Computed values

crystal; symmetry; case; measured; theory; remark; result
CuInSe2; P3m1; -; CuInSe2 (phase not stated): band gap 1.04 eV (bulk material); revPBE0; doubtful: the run may have ended in a false, metastable or unconverged electronic or spin state; calculated energy gap 0.3 eV
Ba2PtSi; R3m; -; -; PET-OMAD-S (machine-learned potential); -; lowest zone-centre optic mode frequency (negative when imaginary) 56.53 cm-1
TiAs; P6_3/mmc; at p = 5 GPa; -; DFT (PBEsol); -; room-temperature resistivity 28 micro-ohm cm
rock-salt YS; Fm-3m; -; longitudinal speed of sound 5794 m/s (NaCl type, polycrystal), transverse speed of sound 3.181 km/s (single crystal, isotropic average of ultrasonic single-crystal elastic constants), Debye temperature 358 K (single crystal, calorimetric, low-temperature specific heat); PET-OMAD-S (machine-learned potential); -; "polycrystalline P-wave velocity 5.518 km/s; S-wave velocity of the polycrystalline material 2.870 km/s; θD from elastic constants 350.5 K"
Al4CuPtRh2; R-3m; -; -; PET-OMat-S (machine-learned potential); without LO-TO splitting; ω_max(Γ) 310 cm-1
Sr2TeBr2; R-3m; -; -; rev-vdW-DF2; without LO-TO splitting; ω_max(Γ) 158 cm-1
ScBiS3; R3c; +0.8% uniaxial strain along [1-100]; -; HSE06 hybrid DFT; without LO-TO splitting; ω_max(Γ) 343 cm-1
KHI2; R-3m; -; -; SevenNet-0 (machine-learned potential); doubtful: it relaxed to a cell whose proportions differ from the given one's by over 8%; "elastic constant C44 1.54 GPa; Voigt-Reuss-Hill Poisson ratio ν_VRH 0.363; polycrystalline P-wave velocity 1.933 km/s; S-wave velocity of the polycrystalline material 0.895 km/s; θD from elastic constants 81.27 K"